Simulation summary

CuAu-ordered GaP0.5As0.5 by PBE+D3(BJ) → volume 21.5 Å³/atom
MoTi3N2 [Imm2, #44], (001) plane strained biaxially by -2% by DFT (PBE) → volume 12.3 Å³/atom
BiGaCu6 [P-6m2, #187], (0001) plane strained biaxially by -0.5% by DFT (PBE) → volume 14.6 Å³/atom
SnRbCsBr6 [F-43m, #216] by optB88-vdW → volume 34.6 Å³/atom
BaTaO3 [Pm-3m] by PET-OMAD-S (machine-learned potential) → volume 13.5 Å³/atom
CoAs [Pnma, #62] by DFT (r2SCAN) → volume 13.1 Å³/atom [measured: volume 13.52 Å³/atom (diffraction)]
TeMoO6 [P4/mmm] by PET-OMat-S (machine-learned potential) → volume 13.9 Å³/atom
CdHgSTe [R3m] by DFT (PBE) → volume 31.5 Å³/atom